First-principles data

HSE06 hybrid DFT gives VMnFeSi [F-43m, no. 216] a calculated least direct gap of 1.11 eV.
r2SCAN meta-GGA gives TaPt5 [Cmmm] (no spin) a volume of 15.6 Å³ per atom.
r2SCAN meta-GGA predicts that double perovskite La2NiTiO6 has a net magnetic moment of 0.00 μB per atom.
r2SCAN meta-GGA predicts that Y4RhSn4 [C2/m, no. 12] has a calculated band gap of 0.00 eV.
HSE06 hybrid DFT gives orthorhombic barium dichloride a calculated least direct gap of 6.35 eV.
an optimally tuned hybrid (PBE-based) gives CsY2AsTe2 [P-3m1, no. 164] a tuned share of exact exchange at short range of 36.2 % and a spread of the Wannier function that it's tuned on of 3.49 Å².
HSE06 hybrid DFT predicts that Ca3WO6 [R3] has a volume of 13.3 Å³ per atom. In the lab, Ca3WO6 (P21/c) shows a volume of 12.91 Å³/atom (diffraction).
HSE06 hybrid DFT gives AgMgSeI [Pca21, no. 29] a calculated band gap of 3.09 eV.
r2SCAN+U predicts that FeVSi2O6 [Pna21, no. 33] has a bulk modulus of 95 GPa.
r2SCAN+rVV10 predicts that HfZrO4 [P-4m2] has a formation energy of -3.80 eV per atom.
r2SCAN meta-GGA predicts that Sc5Ir4Ga [Pmma, no. 51] has a net magnetic moment of 0.00 μB per atom.
r2SCANh predicts that Bi3CuO6 [P2/m, no. 10] has a net magnetic moment of 0.00 μB per atom.
r2SCAN+rVV10, averaged at 300 K predicts that Sn3(SO4)2(SeO4)4 [P21/c, no. 14] has a mean hole mass of 22.43 mₑ.
r2SCAN+rVV10 predicts that cadmium hydroxide chloride (Cd(OH)Cl) [P63mc, no. 186] has a volume of 14.7 Å³ per atom. In experiments on Cd(OH)Cl (P63mc), the volume is 14.87 Å³/atom (diffraction).
r2SCAN meta-GGA predicts that Ni8Ti7TaO24 [R3, no. 146] has a volume of 10.1 Å³ per atom.
r2SCAN meta-GGA gives the (001) W2Si3 surface [I4/mmm, no. 139] a surface energy of 1.56 J/m².
r2SCAN meta-GGA predicts that W4Ni6Pd5 [Immm] has a net magnetic moment of 0.00 μB per atom.
r2SCAN meta-GGA predicts that Zn2Ti3O8 [P-1] has a shear modulus of 79 GPa and a Young's modulus of 210 GPa.
r2SCAN+rVV10 gives BaZnSbF [P4/nmm, no. 129] a shear modulus of 21 GPa and a Young's modulus of 55 GPa.
r2SCAN+rVV10 gives a neutral S vacancy in LiCa3AlAs2S2 [R3m] a change of the net moment by a vacancy of 0.00 μB.
r2SCAN, against HSE06's band edges gives hydrogen in an interstitial position in β-triboron silicide a defect's donor level, below the conduction-band bottom of 0.48 eV, a defect's acceptor level, above the valence-band top of 1.70 eV, a defect's deepest level, from the nearer band edge of 0.48 eV and a formation energy of interstitial H⁺ at the valence-band top, from H2 gas of 0.33 eV.
r2SCAN meta-GGA predicts that Nb6AuBi [Pmma, no. 51] has a calculated band gap of 0.00 eV.
r2SCAN meta-GGA gives the (120) La4SnBiON surface [Pmn21, no. 31] (remark: on (120), N next to La, H to N) an energy of NH3's fragments side by side in r2SCAN of -1.00 eV.
DFT (PBEsol) gives the (0001) NaMg3Pt2Ga2 surface [P3m1, no. 156] a surface energy of 0.40 J/m².
r2SCAN meta-GGA gives PrOsSi [P4/nmm, no. 129] (face: (0 0 1)) a mean surface energy of the equilibrium shape of 1.04 J/m², a share of the equilibrium shape on its main form of face of 55 %, a flatness of the equilibrium shape of 3.04, an elongation of the equilibrium shape of 1, a formation energy of a 5 nm particle of -0.455 eV per atom and a share of the equilibrium shape on {001} of 55 %.
r2SCAN meta-GGA predicts that SrLaAlGeO6 [R3, no. 146] has a volume of 11.0 Å³ per atom.
the study of adsorption in HSE06+D4 (starting from r2SCAN+rVV10's structures) gives the (101) Cs2NbI4F2 surface [I4/mmm, no. 139] an adsorption energy of CO by HSE06+D4 of -0.21 eV.
r2SCAN meta-GGA predicts that the (116) V3WRe5Al surface [I4/mmm, no. 139] has a work function of 4.44 eV.
r2SCAN+rVV10 gives the (11-20) Ge4TeSe3 surface [R3m, no. 160] a semilocal electron affinity of 4.26 eV and a semilocal ionisation energy of 4.47 eV.
r2SCAN meta-GGA predicts that Cu2SiS3 [Imm2] has a density of 4.00 g/cm³ and a cohesive energy of 4.08 eV/atom. Experimentally, Cu2SiS3 (hexagonal (wurtzite), P63mc) has a density of 3.81 g/cm³ (experimental, not X-ray).
r2SCAN, of the electrons alone, at long wavelengths gives CeTh7O16 [R-3m, no. 166] a birefringence of 0.018 and a refractive index of 2.191.
r2SCAN+rVV10 predicts that arsenious oxide (As4O6) [I-43m, no. 217] has a net magnetic moment of 0.00 μB per atom.